Task: estimate the HSE06 result for Mg4P2Te (space group R-3m).
Answer: enthalpy of formation -0.8 eV/atom

Q: What does r²SCAN give for TiNbGaC (space group R-3m)?
A: The mass per unit volume is 6.55 g/cm^3, the cohesive energy per atom is 6.07 eV/atom and the total DOS at the Fermi energy is 0.271 per eV per atom.

Q: What does PBE give for FeO4RbSi (space group P63, no. 173)?
A: The average volume per atom is 17 Å³/atom.

Task: estimate the PBEsol result for NiAs-type TeTi.
Answer: average volume per atom 20 Å³/atom
Experimentally, it has a volume of 20.34 Å³/atom (diffraction).

Task: estimate the PBE result for BBa2InSe5 (space group Pmc21, no. 26).
Answer: magnetization M 0.0 μB per atom

Q: What does r2SCAN+rVV10 give for CsMnCrTe2 (space group I-4m2)?
A: The calculated smallest direct gap is 0.80 eV.

Task: estimate the r2SCAN+rVV10 result for FeKN (space group P4/nmm, no. 129).
Answer: enthalpy of formation -0.1 eV/atom

Q: What does r2SCAN+rVV10 give for Sr3Co2O5(OH)2·2H2O (space group P1)?
A: The average volume per atom is 11 Å³/atom.